Computed values

Calculations on Pt3PdSi4 (Pm) (-1% biaxial strain in the (010) plane) with GGA-PBEsol yield an atomic volume of 14.7 Å³ per atom.

Calculations on tetragonal NaNbO3 (P4/mbm) with CHGNet 0.3.0 (machine-learned potential) yield an atomic volume of 12.5 Å³ per atom. Experiment gives NaNbO3 (Pbcm) a volume of 11.88 Å³/atom (diffraction).

With PET-OMat-S (machine-learned potential), we obtain for monoclinic hafnium oxide (P2_1/c) (-2% biaxial strain in the (001) plane) an atomic volume of 11.4 Å³ per atom. When unstrained HfO2 (P21/c) is measured, the volume is 11.53 Å³/atom (diffraction).

Calculations on GeO (germanium monoxide) (P4/nmm) (at 0.5 GPa) with rev-vdW-DF2 yield an atomic volume of 14.1 Å³ per atom.

Calculations on cubic perovskite lanthanum manganite (at 3 GPa) with GGA-PBE yield an atomic volume of 11.7 Å³ per atom. Experimentally, LaMnO3 (Pnma) at ambient pressure has a volume of 12.24 Å³/atom (diffraction).

With SevenNet-0 (machine-learned potential), we obtain for KNaGa2O4 (C2/m) an atomic volume of 11.8 Å³ per atom.

With GGA-PBE, we obtain for GeZn3O4 (P3m1) an atomic volume of 13.4 Å³ per atom.

With MACE-MPA-0 (machine-learned potential), we obtain for inverse trirutile Cr2TeO6 (-0.75% biaxial strain in the (001) plane) (remark: not the ground state) an atomic volume of 10.7 Å³ per atom. Experimentally, unstrained Cr2TeO6 (P42/mnm) has a volume of 10.35 Å³/atom (diffraction).